Simulation summary

Formula & Symmetry & System & Theory & Average volume per atom [Å³ per atom] & experimental value \\
\hline
Pt$_{2}$Ge$_{2}$TeSe & P2$_{1}$, No. 4 & - & PET-OMat-S (machine-learned potential) & 20 & - \\
Ge3Si3N8 & R3 & +1.5% uniaxial strain along [0001] & r²SCAN & 10 & - \\
cubic perovskite LaTiO$_{3}$ & - & at 4 GPa & PBEsol & 12 & LaTiO3 (Pm-3m) at ambient pressure: volume 12.05 Å³/atom (diffraction) \\
In3GaS4 & Cm & - & rev-vdW-DF2 & 25 & - \\
Mo$_{2}$Re$_{2}$S$_{5}$TeSe$_{2}$ & Pm, No. 6 & - & rVV10 & 20 & - \\
La3LuCo4Sn2 & Amm2 & - & PBEsol & 20 & - \\
alpha-KrF$_{2}$ & - & at 1 GPa & HSE06+D3 & 18 & - \\
YSc2InAs & P4/mmm & - & r²SCAN+rVV10 & 27 & - \\